In experiments on Li2SO4 (P21/c), the highest zone-centre phonon is 1194 cm⁻¹ (Raman). Calculations on Li2SO4 (Cmcm) with GGA-PBEsol (remark: without LO-TO splitting) yield a highest phonon wavenumber at q = 0 (without LO–TO splitting) of 1154 cm^-1.
Calculations on an isolated sheet of GaBCO with PET-OMat-S (machine-learned potential) (remark: without LO-TO splitting) yield a highest phonon wavenumber at q = 0 (without LO–TO splitting) of 929 cm^-1.